DFT results

Task: estimate the r2SCAN+rVV10 result for Eu1 H4 N1 O8 S2 (space group P2_1/c).
Answer: cell volume per atom 10.3 Å³ per atom
Experiment gives it a volume of 10.51 Å³/atom (296 K, diffraction).

Task: estimate the DFT-r2SCAN result for TiMoSi (space group Pnma).
Answer: cell volume per atom 15.1 Å³ per atom